Task: estimate the hybrid DFT (HSE06) result for monoclinic SrSbO2Br (space group P2_1/m, monoclinic).
Answer: volume 22.6 Å³ per atom

Q: What does PBEsol+DMFT give for La2ZrTiSiGe (space group P2221) (1 + 1 superlattice)?
A: The calculated band gap is 0.00 eV.

Task: estimate the SCAN result for tetragonal Nb2Co4AlGa (space group P4/mmm, tetragonal) (superlattice with a 1 + 1 repeat).
Answer: volume 13.0 Å³ per atom

Task: estimate the DFT (PBEsol) result for monoclinic Zr4Pt4SiGe3 (space group Pm, monoclinic).
Answer: volume 16.6 Å³ per atom

Q: What does hybrid DFT (HSE06) give for tetragonal Cd2HfAlPd4 (space group P4/mmm, tetragonal) (superlattice with a 1 + 1 repeat)?
A: The calculated band gap is 0.00 eV.

Q: What does MACE-MPA-0 (machine-learned potential) give for rhombohedral Ag2In2SeSTe2 (space group R3m, rhombohedral) (superlattice with a 1 + 1 repeat)?
A: The bulk modulus is 41 GPa.

Task: estimate the rigid-ion Morse (force field) result for rutile TiO2 (space group P4_2/mnm, tetragonal).
Answer: volume 10.5 Å³ per atom
As measured, TiO2 (P42/mnm) has a volume of 10.40 Å³/atom (diffraction).

Task: estimate the DFT (r2SCAN) result for orthorhombic HfPdSi (space group Pnma, orthorhombic).
Answer: volume 16.0 Å³ per atom
When HfPdSi (Pnma) is measured, the volume is 16.05 Å³/atom (diffraction).

Task: estimate the DFT (r2SCAN) result for tetragonal CuAuSn (space group I4/mmm, tetragonal).
Answer: volume 18.1 Å³ per atom

Q: What does PBEsol+D3(BJ) give for hexagonal Ba2CuAgSb2 (space group P-6m2, hexagonal) (superlattice with a 1 + 1 repeat)?
A: The bulk modulus is 54 GPa.

Q: What does BEEF-vdW give for Ce2Se2BrCl (space group P-4m2) (1 + 1 superlattice)?
A: The density of states within about 0.4 eV of the Fermi level is 1.553 states/eV per atom, the spin polarisation near the Fermi level is 97.08 % and the largest spin moment on one atom is 0.992 μB.

Task: estimate the PET-OMAD-S (machine-learned potential) result for monoclinic Ta5Nb5Ru2 (space group P2/c, monoclinic) (superlattice with a 2 + 2 repeat).
Answer: energy of formation -0.15 eV per atom

Task: estimate the SevenNet-0 (machine-learned potential) result for rhombohedral Sc4RuCuAgGa (space group R-3m, rhombohedral) (superlattice with a 2 + 2 repeat).
Answer: elastic constant C44 16.55 GPa, Poisson's ratio (Hill average) 0.401, longitudinal speed of sound in a polycrystal 4.461 km/s, transverse speed of sound in a polycrystal 1.810 km/s and elastic Debye temperature 231.6 K

Q: What does MS1 give for LaLuK2F8 (space group P4/mmm) (1 + 1 superlattice)?
A: The onset of strong absorption (10 per μm) is 8.063 eV, the reflectance at 589 nm is 4.309 %, the refractive index at 589 nm is 1.524, the extinction coefficient at 589 nm is 0.000, the refractive index at 193 nm is 1.671 and the extinction coefficient at 193 nm is 0.000.

Q: What does hybrid DFT (HSE06) give for MnCoSi (space group Pnma) (remark: doubtful: it includes the strain energy of another functional's geometry)?
A: The energy of formation is -0.29 eV per atom.

Q: What does DFT (PBEsol) give for InVO4 (space group Cmcm)?
A: The calculated band gap is 3.12 eV.